{"formula": "SnCd3Se2Te2", "sg": "Pm", "xc": "r2SCAN+rVV10", "remark": "without LO-TO splitting", "top zone-centre optical mode [1/cm]": 152}
{"formula": "rock salt ZnTe", "expt.": "ZnTe (zinc blende, F-43m): highest zone-centre phonon 177 cm⁻¹ (single crystal, 300 K, off-resonance Raman)", "xc": "PET-OMat-S (machine-learned potential)", "remark": "without LO-TO splitting", "top zone-centre optical mode [1/cm]": 42}
{"formula": "YPtBi", "sg": "F-43m", "xc": "BLYP", "remark": "without LO-TO splitting", "top zone-centre optical mode [1/cm]": 142}
{"formula": "InAlS3", "sg": "P6_3/mmc", "xc": "PET-OMat-S (machine-learned potential)", "remark": "without LO-TO splitting", "top zone-centre optical mode [1/cm]": 431}
{"formula": "BaSrZr2O6", "sg": "Amm2", "xc": "rigid-ion Morse (force field)", "remark": "doubtful; without LO-TO splitting", "top zone-centre optical mode [1/cm]": 871}
{"formula": "Mn6InSnC2", "sg": "P4/mmm", "xc": "SevenNet-0 (machine-learned potential)", "remark": "without LO-TO splitting", "top zone-centre optical mode [1/cm]": 513}
{"formula": "SiGe", "sg": "P3m1", "case": "(0001) in-plane biaxial strain of +2%", "expt.": "Si0.5Ge0.5 (diamond-type random alloy, Fd-3m): highest zone-centre phonon 490 cm⁻¹ (film, 300 K, Raman scattering)", "xc": "GFN1-xTB (tight binding)", "remark": "without LO-TO splitting", "top zone-centre optical mode [1/cm]": 399}
{"formula": "ZrTiO4", "sg": "I-4m2", "case": "+2% biaxial strain in the (001) plane", "expt.": "unstrained ZrTiO4 (alloy, Pbcn): highest zone-centre phonon 799 cm⁻¹ (Raman spectroscopy)", "xc": "GGA-PBE", "remark": "without LO-TO splitting", "top zone-centre optical mode [1/cm]": 593}
{"formula": "RuPtCuAl3", "sg": "Pmmm", "xc": "PET-OMAD-S (machine-learned potential)", "remark": "without LO-TO splitting", "top zone-centre optical mode [1/cm]": 389}
{"formula": "KZnP", "sg": "P63/mmc", "case": "+2% biaxial strain in the (0001) plane, other dimensions held", "xc": "GGA-PBE", "remark": "without LO-TO splitting", "top zone-centre optical mode [1/cm]": 278}
{"formula": "ZnSnO3", "sg": "R32", "case": "R3 starting geometry", "xc": "GGA-PBEsol", "remark": "without LO-TO splitting", "top zone-centre optical mode [1/cm]": 642}
{"formula": "HfScAuGa", "sg": "F-43m", "xc": "PET-OMat-S (machine-learned potential)", "remark": "without LO-TO splitting", "top zone-centre optical mode [1/cm]": 194}
{"formula": "CdZnTe2", "sg": "R3m", "case": "(0001) in-plane biaxial strain of -2.4%", "xc": "bond-order (force field)", "remark": "without LO-TO splitting", "top zone-centre optical mode [1/cm]": 234}
{"formula": "PbSiGe2", "sg": "P-4m2", "xc": "GGA-PBEsol", "remark": "without LO-TO splitting", "top zone-centre optical mode [1/cm]": 352}
{"formula": "YLiOSe", "sg": "P3m1", "xc": "GGA-PBE", "remark": "without LO-TO splitting", "top zone-centre optical mode [1/cm]": 476}
{"formula": "PtPb4", "sg": "Ccce", "xc": "MACE-MPA-0 (machine-learned potential)", "remark": "without LO-TO splitting", "top zone-centre optical mode [1/cm]": 96}
{"formula": "In5AsSb4", "sg": "Imm2", "xc": "SevenNet-0+D3(BJ) (machine-learned potential)", "remark": "without LO-TO splitting", "top zone-centre optical mode [1/cm]": 191}
{"formula": "GeSiO4", "sg": "Cmmm", "case": "+3% biaxial strain in the (001) plane", "xc": "GGA-PBEsol", "remark": "without LO-TO splitting", "top zone-centre optical mode [1/cm]": 819}
{"formula": "GaAl2Sb3", "sg": "Imm2", "xc": "PET-MAD-S 1.6 (machine-learned potential)", "remark": "without LO-TO splitting", "top zone-centre optical mode [1/cm]": 311}
{"formula": "MgCdZn2O4", "sg": "Cm", "xc": "MACE-MPA-0 (machine-learned potential)", "remark": "without LO-TO splitting", "top zone-centre optical mode [1/cm]": 522}
{"formula": "InN", "expt.": "InN (F-43m): highest zone-centre phonon 457 cm⁻¹ (film, Raman scattering)", "xc": "GFN1-xTB (tight binding)", "remark": "without LO-TO splitting", "top zone-centre optical mode [1/cm]": 432}
{"formula": "Ruddlesden-Popper Sr2SnO4", "sg": "I4/mmm", "xc": "GGA-PBEsol", "remark": "without LO-TO splitting", "top zone-centre optical mode [1/cm]": 698}
{"formula": "double perovskite Ba2ZnMoO6", "expt.": "highest zone-centre phonon 785 cm⁻¹ (powder, Raman)", "xc": "MACE-MPA-0 (machine-learned potential)", "remark": "without LO-TO splitting", "top zone-centre optical mode [1/cm]": 735}
{"formula": "HfNb3O8", "sg": "Cm", "xc": "PET-OMat-S (machine-learned potential)", "remark": "without LO-TO splitting", "top zone-centre optical mode [1/cm]": 789}